Calculated properties

Crystal  Symmetry  System  experiment  Theory  Remark  Cell volume per atom [A^3/atom]
orthorhombic AuCu  Pmma, orthorhombic  -  AuCu (P4/mmm): volume = 14.39 Å³/atom (diffraction)  r2SCAN+D3(BJ)-ATM  -  14.4
KNaC2N2  Pmc21  -  -  MACE-MPA-0 (machine-learned potential)  doubtful: it relaxed to a cell whose proportions differ from the given one's by over 8%  30.2
monoclinic ordered In0.5Ga0.5S  Cm, monoclinic  -  -  PET-OMAD-S+D3(BJ) (machine-learned potential)  doubtful: it relaxed to a cell whose proportions differ from the given one's by over 8%  19.7
tetragonal cadmium sulfide  P42/mnm, tetragonal  under uniaxial strain of -3.6% in the [110] direction  unstrained CdS (F-43m): volume = 24.81 Å³/atom (diffraction)  Stillinger-Weber (force field)  -  26.8
SiO2  C2221  +1.5% uniaxial strain along [001]  unstrained SiO2 (C2221): volume = 15.08 Å³/atom (diffraction)  PBEsol  -  15.5
tetragonal HfTiCu  I4mm, tetragonal  under uniaxial strain of -1.5% in the [100] direction  -  HSE06  -  17.0
orthorhombic Sn3PtO8  Immm, orthorhombic  -  -  r²SCAN  -  11.9
trigonal sodium hexafluorostannate  P-31m, trigonal  -  -  PBEsol  -  13.8
tetragonal YZnGa3  I4mm, tetragonal  -  -  PBEsol  -  18.1
SiGe  Imm2  at 0.5 GPa  -  PET-OMat-S (machine-learned potential)  -  23.0
pyrite-type tin dioxide  -  under uniaxial strain of +1% in the [111] direction  unstrained SnO2 (P42/mnm): volume = 11.92 Å³/atom (diffraction)  PET-MAD-S 1.6 (machine-learned potential)  -  11.1
trigonal Cs3F2Cl  P-3m1, trigonal  -  -  r²SCAN  -  31.6
In2Al3P3As2  R3m  -  -  PET-OMAD-S (machine-learned potential)  -  23.3
orthorhombic MoV3C4  Pmm2, orthorhombic  -  -  PBEsol  -  11.5
rhombohedral CdSnAsSb  R3m, rhombohedral  under uniaxial strain of +3% in the [0001] direction  -  PET-OMat-S (machine-learned potential)  -  33.7
marcasite-type nickel diselenide  Pnnm, orthorhombic  -  NiSe2 (Pa-3): volume = 17.65 Å³/atom (diffraction)  OFR2  -  17.5